Simulation summary

Ba$_2$SrMn$_2$O$_8$ in R$\bar{3}$m (-0.75% biaxial strain in the (0001) plane) was studied in r²SCAN, where its volume equals 14.9 Å³/atom. Measurements on unstrained CuO (monoclinic tenorite, C2/c) find a highest zone-centre phonon of 633.5 cm⁻¹ (powder, in situ Raman). Within r²SCAN, copper monoxide (CuO) in P4$_2$/mmc (+4.5% biaxial strain in the (100) plane, other dimensions held) (remark: without LO-TO splitting) is found to have a highest zone-center phonon frequency of 440 cm-1. V6AlSn in Amm2 was studied in PBEsol, where its density of states within about 0.2 eV of the Fermi level equals 0.859 states/eV per atom, its shear modulus (Hill average) equals 71.52 GPa, its Young's modulus (Hill average) equals 187.8 GPa, its Poisson's ratio (Hill average) equals 0.313, its longitudinal speed of sound in a polycrystal equals 6.307 km/s and its transverse speed of sound in a polycrystal equals 3.288 km/s. Within r2SCAN+D3(BJ), ordered BeTe$_{0.5}$S$_{0.5}$ in P2/m is found to have a mean electron effective mass of 0.48 m_e.